| Compound | Symmetry | System | Functional | Remark | Result | measured |
|---|---|---|---|---|---|---|
| C1 Nb2 S2 | R3̄m | uniaxial strain ε = -0.8% along [112̄0] | vdW-DF2 | - | N(E) within ~0.2 eV of EF 0.332 states/eV per atom | - |
| Ga2 Se2 Te1 | R3m | - | HSE06 | - | calculated energy gap 0.00 eV | - |
| Ge2 Hf1 O8 Ti1 | C2/m | - | r2SCAN | - | Debye temperature ΘD from the average sound velocity 669.1 K | - |
| C1 N1 Ti1 Zr1 | R3m | - | SCAN | - | calculated energy gap 0.00 eV | - |
| Au7 Si2 | P3̄m1 | - | HSE06 | doubtful: it includes the strain energy of another functional's geometry | enthalpy of formation 0.16 eV per atom | - |
| Mg4 S1 Se3 | Pmm2 | - | TASK | doubtful | electron band mass 0.33 m_e | - |
| Ge2 S3 Sn2 Te1 | Cm | - | PET-MAD-S 1.6 (machine-learned potential) | doubtful: it relaxed to a cell whose proportions differ from the given one's by over 8% | volume per atom 25.9 Å3/atom | - |
| As1 In3 P1 Sb1 | Pm | biaxially strained by -2% in the (001) plane | PBEsol | - | calculated energy gap 0.00 eV | - |
| Cs2NaInClF5 | I4mm | - | HSE06 | - | ρ 4.329 g/cm3; mean nearest-neighbor separation 2.390 Å; length of lattice vector a 6.541 Å; lattice constant c 9.575 Å; ⟨dNN⟩ (In site, 5-fold coordination) 2.103 Å | - |
| NbIrCuAl | P42/mmc | - | PET-OMat-S (machine-learned potential) | - | GH 47.02 GPa; isotropic Young's modulus in the Voigt–Reuss–Hill (VRH) scheme 130.2 GPa; C11 310.9 GPa; C12 75.43 GPa; C13 170.9 GPa; C33 239.6 GPa | - |
| RuPdSi4 | R-3m | - | HSE06 | doubtful: it includes the strain energy of another functional's geometry | enthalpy of formation -0.33 eV per atom | - |
| Ba1 Cd1 Na1 Sb1 | P4/nmm | - | LDA | doubtful | N(E) within ~0.2 eV of EF 0.337 states/eV per atom | - |
| C₅H₈F₄N₂O | C2/c | - | rVV10 | - | enthalpy of formation -0.26 eV per atom | - |
| In1 O3 Sn1 | P3̄1m | biaxially strained by -1.6% in the (0001) plane | mTASK | - | calculated energy gap 2.23 eV | - |
| Mn4 Nb5 Ru1 | P4/mmm | biaxially strained by +3% in the (001) plane | PET-OMat-S (machine-learned potential) | - | total energy per atom referenced to zero strain 29.63 meV/atom; mean in-plane normal stress in the tension-positive convention 10.54 GPa | - |
| Ca1 Cl4 Sn1 | C2/m | - | HSE06+BSE | - | binding energy of the lowest Q = 0 exciton 0.471 eV; E_opt (first bright exciton) 3.455 eV; refractive index at λ = 589 nm from the Bethe–Salpeter equation 2.178 | - |
| As1 Se1 U1 | P4/nmm | - | PET-OMat-S (machine-learned potential) | - | lowest Γ-point phonon frequency excluding acoustic modes (imaginary reported as negative) 61.70 1/cm | - |
| Ba1 Cu1 O1 S1 | Pmmm | uniaxial strain ε = -0.75% along [001] | HSE06 | - | volume per atom 20.1 Å3/atom | - |
| beta-SnS | - | +3% biaxial (001) strain at constant perpendicular cell length | HSE06 | - | calculated min. direct gap 1.336 eV; total energy per atom referenced to zero strain 7.996 meV/atom; mean in-plane normal stress in the tension-positive convention 1.582 GPa | unstrained SnS (alpha-SnS, orthorhombic Pnma): smallest direct gap = 1.39 eV (single crystal, 27 K, spectroscopic ellipsometry) |
| Cu5 Ta1 | P6̄2m | - | ADP (force field) | doubtful: it relaxed to a cell whose proportions differ from the given one's by over 8%; without LO-TO splitting | highest Γ-point phonon frequency 263 1/cm | - |
| Al3 La2 Zn5 | P4̄m2 | - | PET-OMat-S (machine-learned potential) | - | lowest Γ-point phonon frequency excluding acoustic modes (imaginary reported as negative) 51.04 1/cm | - |
| Mg3Zn3Se5Te | P3m1 | - | PET-OMat-S+D3(BJ) (machine-learned potential) | without LO-TO splitting | highest Γ-point phonon frequency 326 1/cm | - |
| Mo2CoNi2Si4 | P3m1 | - | PBEsol | - | volume per atom 13.7 Å3/atom | - |
| 3R β-CuCNS | - | uniaxial strain ε = +0.8% along [112̄0] | HSE06 | - | calculated energy gap 3.54 eV | unstrained CuCNS (beta, hexagonal (rhombohedral), R3m): band gap = 3.6 eV (powder, UV-visible absorption) |